DFT results

Q: What does CHGNet 0.3.0 (machine-learned potential) give for ordered Hf0.5Zr0.5O2 (Pc, no. 7) (biaxially strained by -1.6% in the (001) plane)?
A: The cell volume per atom is 11.3 Å³ per atom.

Q: What does DFT (PBEsol) give for YSc2N3 (P-3m1, no. 164) (biaxially strained by +1% in the (10-10) plane)?
A: The cell volume per atom is 12.4 Å³ per atom.

Q: What does r2SCAN meta-GGA give for tetragonal HfO2?
A: The cell volume per atom is 11.1 Å³ per atom.
As measured, HfO2 (P21/c) has a volume of 11.53 Å³/atom (diffraction).

Q: What does DFT (PBEsol) give for ordered GaP0.5As0.5 (F-43m, no. 216)?
A: The cell volume per atom is 21.3 Å³ per atom.

Task: estimate the rVV10 result for ReMoS2Te2 (P3m1, no. 156).
Answer: cell volume per atom 21.9 Å³ per atom

Q: What does DFT (PBE) give for Mn2SbPb (P-6m2, no. 187)?
A: The cell volume per atom is 21.3 Å³ per atom.

Task: estimate the DFT (PBE) result for hexagonal GeO2.
Answer: cell volume per atom 14.4 Å³ per atom
Experiment gives it a volume of 13.53 Å³/atom (diffraction).

Task: estimate the GFN1-xTB (tight binding) result for 2H-WSe2 (P63/mmc).
Answer: cell volume per atom 18.8 Å³ per atom
Experiment gives it a volume of 20.15 Å³/atom (diffraction).

Q: What does DFT (PBEsol) give for ordered HfSn0.5Si0.5O4 (I-4m2, no. 119) (biaxially strained by +1.5% in the (100) plane)?
A: The cell volume per atom is 12.1 Å³ per atom.

Q: What does DFT-LDA give for Sr2CuO2I2 (I4/mmm, no. 139)?
A: The cell volume per atom is 21.4 Å³ per atom.

Task: estimate the DFT-LDA result for ScZnTlC2 (P-4m2, no. 115).
Answer: cell volume per atom 15.8 Å³ per atom

Q: What does SevenNet-l3i5 (machine-learned potential) give for ordered Sc0.25In0.25Al0.5N (Imma, no. 74) (Imma configuration, 62% heteroatomic pairs)?
A: The cell volume per atom is 10.5 Å³ per atom.

Q: What does DFT (PBE) give for Ga2AlAs3 (Imm2) (+0.8% uniaxial strain along [010])?
A: The cell volume per atom is 23.8 Å³ per atom.

Q: What does DFT-LDA give for In4Al2N3P3 (Cm, no. 8)?
A: The cell volume per atom is 17.8 Å³ per atom.

Q: What does Vashishta (force field) give for β-tridymite SiO2 (P63/mmc)?
A: The cell volume per atom is 17.1 Å³ per atom.
Experimentally, SiO2 (P63/mmc) has a volume of 15.23 Å³/atom (diffraction).

Q: What does DFT (PBE) give for Zn2SbI (P-6m2, no. 187) (P = 0.5 GPa)?
A: The cell volume per atom is 26.1 Å³ per atom.

Task: estimate the PBE+D3(BJ) result for CaMgPCl (R3m).
Answer: cell volume per atom 22.5 Å³ per atom

Q: What does PET-OMAD-S (machine-learned potential) give for In6S7 (P21/m, no. 11)?
A: The cell volume per atom is 22.6 Å³ per atom.
As measured, it has a volume of 22.86 Å³/atom (diffraction).

Q: What does DFT (PBEsol) give for ordered Mg0.8Cd0.2S (I-4m2, no. 119)?
A: The cell volume per atom is 23.0 Å³ per atom.

Task: estimate the DFT (PBE) result for Ni8GeSi7 (Pm) (+1.2% uniaxial strain along [001]).
Answer: cell volume per atom 12.5 Å³ per atom

Q: What does DFT (PBEsol) give for tetragonal rutile SnO2 (P = 5 GPa)?
A: The cell volume per atom is 11.9 Å³ per atom.
Experimentally, SnO2 (P42/mnm) at ambient pressure has a volume of 11.91 Å³/atom (diffraction).

Q: What does DFT (PBE) give for MgZn4O5 (R3m) (-2.25% biaxial strain in the (0001) plane)?
A: The cell volume per atom is 12.0 Å³ per atom.

Task: estimate the SevenNet-l3i5 (machine-learned potential) result for ZnNiB (Pmn21).
Answer: cell volume per atom 10.9 Å³ per atom

Task: estimate the r2SCAN meta-GGA result for AgInTe2 (I-42d, no. 122).
Answer: cell volume per atom 34.1 Å³ per atom
Experiment gives AgInTe2 (I-42d) a volume of 33.02 Å³/atom (diffraction).